- Ca2P2Pb (#115): LDA volume 24.8 A^3/atom
- Co2GeSi (#4), uniaxially strained by +2.4% along [001], zero transverse strain: PET-MAD-S 1.6+D3(BJ) (machine-learned potential) E_strained − E_unstrained 5.889 meV per atom, uniaxial stress (tension positive) 6.725 GPa
- AlInO4Zn (#74): GGA-PBEsol VRH shear modulus G 78.36 GPa, Hill-averaged Young's modulus 203.2 GPa, VRH Poisson's ratio 0.297, longitudinal acoustic velocity (polycrystalline average) 6.833 km/s, isotropic aggregate VS 3.672 km/s
- MoFeCo2P2 (P-62m): r²SCAN (remark: doubtful) E_form -0.50 eV atom⁻¹
- Cl3Si (#12), under +2.25% shear between [010] and [100]: r²SCAN+D3(BJ) calculated minimum direct band gap 5.489 eV
- FeCo2PtNi4 (P-4m2): MACE-MPA-0 (machine-learned potential) volume 11.7 A^3/atom
- beta-quartz O2Si, uniaxial strain ε = +1.2% along [1-100]: non-SCC DFTB (tight binding) E_strained − E_unstrained 0.725 meV per atom, uniaxial stress (tension positive) 1.507 GPa
- zinc-blende GaP (#216): PBE+D3(BJ) volume 20.7 A^3/atom; vs expt.: volume 20.24 Å³/atom (diffraction)
- CaGeO6ScSr (#216): MACE-MPA-0 (machine-learned potential) frequency of the lowest Γ-point optical mode (negative values denote imaginary frequencies) -141.5 cm-1
- MnAuNiIn (F-43m): revTPSS total magnetic moment per atom 1.04 μ_B/atom
- orthorhombic perovskite BaO3Ti, under biaxial strain of -1% in the (001) plane: rigid-ion Morse (force field) (remark: doubtful) volume 12.6 A^3/atom; vs expt.: unstrained BaO3Ti (Amm2): volume 12.87 Å³/atom (diffraction)
- Fe2NiPt (#10): GGA-PBE density of states within about 0.2 eV of the Fermi energy 0.882 states/eV per atom, spin polarization near EF -57.92 %, maximum atom-resolved spin moment 2.845 μB
- BiNaO6Zr2 (#146), under biaxial strain of -1% in the (10-10) plane: MACE-MPA-0+D3(BJ) (machine-learned potential) volume 13.7 A^3/atom
- rutile HfO2 (P42/mnm), at 3 GPa: GGA-PBE (remark: without LO-TO splitting) maximum zone-center phonon frequency (no LO-TO splitting) 794 cm-1; vs expt.: HfO2 (P21/c) at ambient pressure: highest zone-centre phonon 773 cm⁻¹ (Raman scattering)
- zinc-blende SiGe (F-43m), +1.2% biaxial strain in the (110) plane: HSE calculated minimum direct band gap 1.851 eV
- BaO6SrTi2 (#123), uniaxial strain ε = +1.6% along [001]: PET-MAD-S 1.6 (machine-learned potential) volume 12.4 A^3/atom